Within TPSS, Ba$_{2}$TiRuO$_{6}$ [P4/mmm, tetragonal] (-1.5% biaxial strain parallel to (001), zero out-of-plane strain) (remark: doubtful) is found to have a largest spin moment on one atom of 0.655 μB.
Within MACE-MPA-0 (machine-learned potential), IrCu$_{5}$ [R$\bar{3}$m, rhombohedral] (remark: without LO-TO splitting) is found to have a highest zone-center phonon frequency of 243 cm⁻¹.
Within GGA-PBEsol, CrTaN$_{2}$ [P4/mmm, tetragonal] is found to have a density of states within about 0.2 eV of the Fermi level of 0.429 states/eV per atom, a mean Fermi velocity of 6.369 10⁵ m/s, a spin polarisation near the Fermi level of 0.98 % and a largest spin moment on one atom of 2.341 μB.
A sheet of ReSSe was studied in r²SCAN (remark: doubtful), where its work function equals 4.36 eV.
Within GGA-PBEsol, Sr$_{2}$AlNbO$_{6}$ [P4/mmm, tetragonal] (+0.75% [100] uniaxial strain) is found to have a volume of 12.0 Å³ per atom.
Within MACE-MPA-0 (machine-learned potential), BaHgO$_{2}$ [R$\bar{3}$m, rhombohedral] is found to have a shear modulus (Hill average) of 8.30 GPa, a Young's modulus (Hill average) of 23.61 GPa, an elastic constant C11 of 62.03 GPa, an elastic constant C12 of 32.09 GPa, an elastic constant C13 of 43.91 GPa and an elastic constant C33 of 127.2 GPa.
baddeleyite (ZrO$_{2}$) was studied in HSE06@PBE, where its theoretical band gap equals 5.61 eV. When it is measured, the band gap is 5.5 eV.
HfTi5Si6 [Pmmm] (at 20 GPa) was studied in WC, where its density of states within about 0.4 eV of the Fermi level equals 0.505 states/eV per atom.
Ba$_{2}$SnTiO$_{6}$ [P4/mmm, tetragonal] was studied in GGA-PBEsol, where its lattice constant a equals 5.732 Å, its lattice constant c equals 4.073 Å, its density equals 6.667 g/cm³, its mean distance to the nearest neighbour equals 2.169 Å, its shortest distance from Sn to its first shell of neighbours equals 2.037 Å and its longest distance from Sn to its first shell of neighbours equals 2.082 Å.
WMoN$_{2}$ [P3m1, trigonal] (-0.75% (0001) biaxial strain) was studied in GGA-PBE, where its density of states within about 0.4 eV of the Fermi level equals 0.403 states/eV per atom and its mean in-plane stress, positive in tension equals -4.791 GPa.
Within r2SCAN+D3(BJ), NaAgCl$_{2}$ [R3m, rhombohedral] is found to have a theoretical smallest direct gap of 2.460 eV.
Within Tersoff (force field), SiGe [Pm] (+1.6% uniaxial strain along [010]) is found to have a volume of 21.5 Å³ per atom.
HfZrTi$_{2}$Si$_{4}$ [Pmmm, orthorhombic] (pressurized to 20 GPa) was studied in r²SCAN, where its longest distance from Ti to its first shell of neighbours equals 2.767 Å and its change in volume equals -12.25 %.
Within rev-vdW-DF2, Ti$_{4}$SSe$_{7}$ [P3m1, trigonal] is found to have a theoretical band gap of 0.00 eV.
Within GGA-PBEsol, B11 TiCu (+1.5% [110] uniaxial strain) is found to have a volume of 13.9 Å³ per atom. In experiments on unstrained TiCu (P4/nmm), the volume is 14.22 Å³/atom (diffraction).
Within LDA, SnCdSeTe [Pm, monoclinic] is found to have a bulk modulus of 45 GPa.